[PBEsol] dinickel silicide (space group No. 62), +2% uniaxial deformation along [100]: volume = 10.7 Å^3/atom; vs measured: unstrained Ni2Si (Pnma): volume 10.92 Å³/atom (diffraction)
[PBE] MnFe2Ni9 (space group No. 65), biaxial ε∥ = +1.5%, (100) plane: net magnetization = 1.22 μB/atom